Calculated properties

## SnSrO3 [Cmcm, orthorhombic]
SevenNet-0 (machine-learned potential) results
atomic volume: 13.8 Å³/atom
experiment: SnSrO3 (Pnma): volume = 13.07 Å³/atom (diffraction)

## MgSrTe2 [R-3m, rhombohedral], on the lattice of CaMgTe2
MGGAC results
calculated Eg^dir: 3.450 eV

## ZrSnCl6 [R-3, rhombohedral], +1.6% uniaxial strain along [0001]
PBEsol results
strain energy per atom: 0.458 meV atom⁻¹
uniaxial stress (tension positive): 0.335 GPa

## pyrite-type SiN2, +1.2% biaxial strain in the (001) plane
PBEsol results
remark: without LO-TO splitting
highest phonon wavenumber at q = 0 (without LO–TO splitting): 1005 1/cm

## Ni2CuIn [I4/mmm]
SevenNet-0 (machine-learned potential) results
elastic constant C44: 56.78 GPa
νH: 0.396
longitudinal sound velocity vl (polycrystalline): 4.656 km s⁻¹
transverse sound velocity vt of the polycrystalline aggregate: 1.932 km s⁻¹
elastic-constant Debye temperature TD: 275.1 K

## HgLiBr3 [C2/m, monoclinic], +1% biaxial strain in the (001) plane
HSE06+D3(BJ) results
remark: without LO-TO splitting
highest phonon wavenumber at q = 0 (without LO–TO splitting): 290 1/cm

## ordered Cd0.2Hg0.4Zn0.4Te [R3m, rhombohedral]
r²SCAN+D3(BJ) results
atomic volume: 32.0 Å³/atom

## Pt2Nb3Ti3 [Pmm2, orthorhombic]
PBEsol results
density of electronic states g(E) within roughly 0.2 eV on either side of the Fermi level: 0.675 states/eV per atom
Hill shear modulus: 97.08 GPa
Young's modulus (Voigt–Reuss–Hill average): 251.0 GPa
νH: 0.293
longitudinal sound velocity vl (polycrystalline): 5.641 km s⁻¹
transverse sound velocity vt of the polycrystalline aggregate: 3.054 km s⁻¹

## RuPb2 [I4/mcm], at 6 GPa
HSE06 results
remark: without LO-TO splitting
highest phonon wavenumber at q = 0 (without LO–TO splitting): 212 1/cm

## ordered Ga0.2Al0.8N [Immm, orthorhombic]
PET-OMat-S (machine-learned potential) results
incompressibility: 258 GPa

## Cu2CdSiS2Te2 [C2], +2% uniaxial strain along [001]
HSE06 results
atomic volume: 23.6 Å³/atom

## Pb4Se3Te [Imm2]
LDA results
remark: doubtful: it includes the strain energy of another functional's geometry
E_f: -0.34 eV/atom